Computed values

compound, space group, system, theory, remark, result, expt.
2H-ZnSe, -, -, DD-RSH-CAM with spin-orbit coupling, -, calculated band gap 2.97 eV, band gap = 2.8 eV (wurtzite)
orthorhombic MgZn₂O₃, Imm2, -, QSGW with the vertex, -, band gap by QSGW with the vertex 4.80 eV; least direct gap by QSGW with the vertex 4.80 eV, "MgZn2O3 (alloy, P63mc): band gap = 3.99 eV (film, optical transmission)"
orthorhombic EuH₂, Pnma, -, r²SCAN, -, net magnetic moment 2.33 μB/atom, -
tetragonal perovskite BaTiO₃, -, -, r²SCAN, -, net magnetic moment 0.00 μB/atom, -
cubic KMoO₃, Pm3̄m, -, r²SCAN, the magnetic order is undecided, net magnetic moment 0.03 μB/atom, -
orthorhombic LiMnPO₄, Pna2₁, -, r²SCAN, -, largest atomic moment 4.06 μB; magnetisation 0.00 T; lead of parallel spins over the best other order -4 meV per magnetic atom, "LiMnPO4 (olivine, Pnma): ordered moment = 5.2 μB (for Mn, neutron diffraction)"
white tin (Sn), -, mu star: 0.09, Allen and Dynes's formula in PBEsol, -, superconducting temperature by Allen and Dynes's formula 4.4 K, superconducting temperature = 3.722 K (bulk)
trigonal GaAlN₂, P3m1, "density: 18, kelvin: 300, masses: electron 0.25 hole 2.75", py-sc-fermi, -, log10 of the free electrons per cm³ at 300 K 15.1, -
wurtzite ZnO, P6₃mc, "lattices: solute 202 host 292, kelvin: 1200", lattice Monte Carlo, -, "solubility of the magnesium compound in the host 37.3 %; share of the host in the rock salt beside it 6.3 %; free energy to dissolve the first formula unit, beyond the entropy of mixing 75 meV", -
In3GaP4, P-43m, -, DD-r2SCANH with spin-orbit coupling, -, excess of the least direct gap over the band gap by DD-r2SCANH 0.00 eV, -
cubic CsGeCl₃, Pm3̄m, -, r²SCAN, -, formation energy -1.50 eV/atom, -
zinc blende InSb, -, -, r2SCAN+rVV10, -, formation energy -0.20 eV/atom, formation enthalpy = -31.13 kJ/mol (298 K)